LiGeTaO5 (P21/c): calculated and measured properties

Volume. Calculations give 12.55 Å³/atom with DFT (r2SCAN) and 12.65 Å³/atom with r2SCAN+rVV10. Measurements give 12.50 Å³/atom (173 K, diffraction).